DFT results

* monoclinic Ti$_{2}$HfSiO$_{8}$ (space group C2/m), biaxial ε$_{∥}$ = +1%, (001) plane: MACE-MPA-0 (machine-learned potential) volume 10.5 Å³ per atom
* rhombohedral LiRbO$_{8}$Br$_{2}$ (space group R3m): PBE+D3(BJ) (remark: doubtful) hole mass (harmonic mean over directions) 4.308 m_e
* Zn2SeS (space group P3m1), P3m1 order with 12% unlike pairs: PBEsol formation energy -0.73 eV per atom
* K2NiF4-type barium orthoplumbate, at p = 20 GPa: PBE lowest optical phonon at the zone centre (negative if imaginary) 101.6 cm⁻¹
* orthorhombic KCuZrS$_{3}$ (potassium copper zirconium sulfide) (space group Cmcm), biaxial ε$_{∥}$ = +2%, (100) plane: CHGNet 0.3.0 (machine-learned potential) energy relative to the unstrained cell 3.363 meV/atom, mean in-plane stress, positive in tension 1.133 GPa
* tetragonal Sn$_{4}$ZnSe$_{5}$ (tin zinc selenide) (space group I4/mmm), at p = 1.5 GPa: PBEsol change in volume -2.908 %
* orthorhombic Mo-V compound MoV (space group Cmmm): vdW-DF-cx density of states within about 0.2 eV of the Fermi level 0.837 states/eV per atom, mean Fermi velocity 5.290 10⁵ m/s
* hexagonal Lu$_{2}$GaYO$_{6}$ (lutetium gallium yttrium oxide) (space group P$\bar{6}$m2): LDA mean electron effective mass 0.42 electron masses
* orthorhombic VCo$_{2}$NiSi$_{2}$ (vanadium cobalt nickel silicide) (space group Pmn2$_{1}$): PBEsol density of states within about 0.4 eV of the Fermi level 0.948 states/eV per atom
* trigonal GaAlN$_{2}$ (gallium aluminum nitride) (space group P3m1), biaxial ε$_{∥}$ = -1%, (0001) plane: GW (G0W0 from PBE) calculated band gap 4.35 eV
* Ge$_{2}$SeTe, two-dimensional (2D) nanosheet, isotropic in-plane strain of +1%: r²SCAN+rVV10 mean distance to the nearest neighbour 2.614 Å, height between the outermost atoms 8.746 Å, shortest distance from Te to its first shell of neighbours 2.756 Å, longest distance from Te to its first shell of neighbours 3.496 Å
* orthorhombic Hf$_{2}$SnO$_{6}$ (hafnium tin oxide) (space group Immm): LDA calculated smallest direct gap 1.787 eV
* YNiO3 (space group R-3c): PBEsol density of states within about 0.2 eV of the Fermi level 0.398 states/eV per atom
* MnPtCo2 (space group P4mm): optB88-vdW net magnetic moment 1.66 μB per atom
* hexagonal chromium disilicide (space group P6$_{4}$22): HSEsol calculated band gap 1.36 eV [experiment: band gap 0.3 eV (300 K)]
* LiAlTi2O6 (space group Pmm2): r2SCAN calculated band gap 3.40 eV
* trigonal tin carbide (space group P3m1): rev-vdW-DF2 density 6.492 g/cm³, mean distance to the nearest neighbour 2.067 Å, lattice constant a 3.143 Å, lattice constant c 11.73 Å, mean distance from the Sn site to its first shell of neighbours 2.158 Å
* Li2PdI6 (space group I4/mmm): PBEsol density of states within about 0.2 eV of the Fermi level 0.152 states/eV per atom
* GeSnO4 (space group Cmmm): LDA volume 10.4 Å³ per atom
* GaAl3N4 (space group P-43m): revPBE calculated band gap 3.38 eV [experiment: GaAl3N4 (alloy, P63mc): band gap 5.2 eV (film, doped, 295 K, photoluminescence)]
* Fe3Ni4Hg (space group Pmmm), +0.8% biaxial strain in the (001) plane: PBE density of states within about 0.2 eV of the Fermi level 0.809 states/eV per atom, spin polarisation near the Fermi level -56.49 %, largest spin moment on one atom 2.807 μB, energy relative to the unstrained cell 0.699 meV/atom, mean in-plane stress, positive in tension 1.294 GPa
* tetragonal Co-Pt-Ni compound CoPt$_{2}$Ni (space group I$\bar{4}$m2): PBEsol formation energy -0.06 eV per atom
* η-Cr$_{3}$Nb$_{3}$C: PBE net magnetic moment 0.00 μB per atom
* monoclinic chromium difluoride (space group P2$_{1}$/c): LDA (remark: without LO-TO splitting) highest zone-center phonon frequency 508 cm⁻¹